DFT results

We ran LAK on HfTa3O8 (Cmmm) (remark: doubtful: it includes the strain energy of another functional's geometry) and found that its E_f is -2.87 eV atom⁻¹. Measurements on MnCu2Al (Fm-3m) find a volume of 13.17 Å³/atom (diffraction). We ran LDA on MnCu2Al Heusler alloy (Fm-3m) and found that its average volume per atom is 12.0 Å³ per atom. We ran GGA-PBE on Na2HgO2 (I4/mmm) (biaxial ε_∥ = +1.6%, (001) plane) and found that its (001) out-of-plane strain is -0.403 %. When indium gallium zinc oxide (R3m) (biaxial ε_∥ = +0.75%, (0001) plane) is calculated with PET-OMAD-S+D3(BJ) (machine-learned potential), the average volume per atom is 11.6 Å³ per atom. We ran GGA-PBEsol on B2NP (P3m1) and found that its E_f is -0.34 eV atom⁻¹. We ran LDA on Na4GeO3 (Cc) and found that its effective mass of electrons is 1.71 m_e. When Sr2NbTiO6 (I4/m) is calculated with GGA-PBEsol, the crystal density is 5.549 g/cm3, the ⟨d_NN⟩ is 2.108 Å, the length of lattice vector a is 5.573 Å, the lattice parameter c is 7.941 Å and the average of the 6 shortest interatomic distances from the Nb site is 1.997 Å. We ran GGA-PBEsol on GaAl3O6 (R-3) (+1% biaxial strain in the (0001) plane) and found that its length of lattice vector a is 4.896 Å, its lattice parameter c is 13.84 Å, its crystal density is 4.278 g/cm3, its ⟨d_NN⟩ is 1.876 Å, its minimum first-shell distance around Al is 1.854 Å and its maximum distance from Al to its first-shell neighbors is 2.017 Å. When Ba2SnTiO6 (Fm-3m) is calculated with PBEsol0, the theoretical minimum direct band gap is 4.930 eV. When AuMnC2O6 (R-3) is calculated with LDA, the E_f is -1.27 eV atom⁻¹. Experiment gives HfSe2 (P-3m1) a band gap of 1.0 eV (295 K, scanning tunnelling spectroscopy). When 1T-HfSe2 (P-3m1) is calculated with B3PW91, the theoretical band gap is 1.46 eV. We ran optB88-vdW on HfTiS4 (P-3m1) (remark: without LO-TO splitting) and found that its highest phonon wavenumber at q = 0 (without LO–TO splitting) is 351 cm⁻¹.